Calculated properties

| Crystal | Symmetry | System | Functional | Remark | Result | experimental value |
|---|---|---|---|---|---|---|
| Sb2Se3 | Pnma | +1.5% uniaxial strain along [010] | PBE+D3(BJ) | - | lattice constant a 11.62 Å; lattice constant b 4.047 Å; lattice constant c 11.26 Å; density 6.023 g/cm³; mean distance to the nearest neighbour 2.694 Å; shortest distance from Sb to its first shell of neighbours 2.639 Å | Sb2Se3 (orthorhombic, Pnma): a = 11.741, b = 3.962, c = 11.585 Å (40 K, Pnma setting, powder XRD, on the paper's own axes); unstrained Sb2Se3 (orthorhombic, Pnma): density = 5.8 g/cm³ |
| HfTiW$_2$Si$_4$ | Pm, #6 | - | LAK | doubtful: it includes the strain energy of another functional's geometry | formation energy -0.25 eV per atom | - |
| rhombohedral Bi | R-3m | - | DFT-PBE | - | bulk modulus 29 GPa | bulk modulus = 31.5 GPa (300 K) |
| Zn$_2$HfSnO$_6$ | R3, #146 | (11-20) biaxial strain, ε = +0.8% | DFT-PBEsol | - | strain normal to the (11-20) plane -0.696 % | - |
| LaAgTi2O6 | P4/mmm | - | HSE03 | - | computed band gap 3.05 eV | - |
| rock salt BaTe | - | - | DFT-PBE | - | volume 44.1 Å³ per atom | volume = 42.62 Å³/atom (diffraction) |
| PbSrHf$_2$O$_6$ | P4/mmm, #123 | at p = 12 GPa | rVV10 | - | computed band gap 3.47 eV | - |
| In2Al2As2SbP | Pm | - | DFT-PBE | - | shortest distance from P to its first shell of neighbours 2.414 Å; longest distance from P to its first shell of neighbours 2.635 Å | - |
| Sn$_2$GeSiO$_8$ | Cmm2, #35 | -4.5% uniaxial deformation along [001], cell otherwise fixed | PBE+D3(BJ) | - | energy relative to the unstrained cell 33.94 meV/atom; uniaxial stress, positive in tension -24.12 GPa | - |
| Co$_3$NiGeSi$_3$ | R3, #146 | (0001) biaxial strain, ε = -1% | PET-OMat-S (machine-learned potential) | - | volume 11.2 Å³ per atom | - |
| TiS$_2$ | P-3m1, #164 | - | DFT (LDA) | - | mean Fermi velocity 3.576 10⁵ m/s | - |
| CrVO4-type PVO$_4$ | - | non-spin-polarized | DFT (r2SCAN) | - | density of states within about 0.4 eV of the Fermi level 0.699 states/eV per atom; energy relative to the ferromagnetic start 1175 meV per V atom | - |
| Ga2NI | P-6m2 | - | r2SCAN+rVV10 | - | volume 21.4 Å³ per atom | - |
| ordered Hf$_{0.5}$Zr$_{0.5}$C | P4/mmm, #123 | - | PET-MAD-S 1.6 (machine-learned potential) | - | energy relative to the R-3m order 1.372 meV/atom | - |
| Li$_3$RuNi$_3$O$_8$ | R-3m, #166 | - | PET-OMat-S (machine-learned potential) | - | volume 9.9 Å³ per atom | - |
| Y2In3BN6 | Cm | on the lattice of Sc2In3BN6 | DFT-PBE | - | electron effective mass 0.19 electron masses | - |
| KLuS$_2$ | R-3m, #166 | - | DFT-PBEsol | - | volume 24.0 Å³ per atom | volume = 24.61 Å³/atom (301 K, diffraction) |
| Ga2AlP3 | P3m1 | - | hybrid DFT (HSE06) | - | computed smallest direct gap 2.926 eV | - |
| S$_3$MoO$_{12}$ | R-3, #148 | - | PET-OMAD-S (machine-learned potential) | - | elastic constant C44 141.9 GPa; Poisson's ratio (Hill average) 0.081; longitudinal speed of sound in a polycrystal 7.374 km/s; transverse speed of sound in a polycrystal 4.980 km/s; elastic Debye temperature 755.5 K | - |
| CdZn$_5$Te$_6$ | C222, #21 | - | DFT-PBE | - | hole mass (harmonic mean over directions) 0.249 m_e | - |
| cubic GeTe | Fm-3m, #225 | - | DFT (r2SCAN) | - | formation energy 0.00 eV per atom | GeTe (R3m): formation enthalpy = -7.8 kcal/mol (298 K) |
| HfMoNi | Imma, #74 | - | DFT-PBEsol | - | formation energy -0.21 eV per atom | - |
| ordered Sn$_{1.5}$Ge$_{0.5}$C | Pm, #6 | - | PET-OMat-S (machine-learned potential) | - | formation energy 0.70 eV per atom | - |
| Zr3Si3N8 | P-6 | on the lattice of Ge3Si3N8 | DFT-PBEsol | - | computed band gap 1.13 eV | - |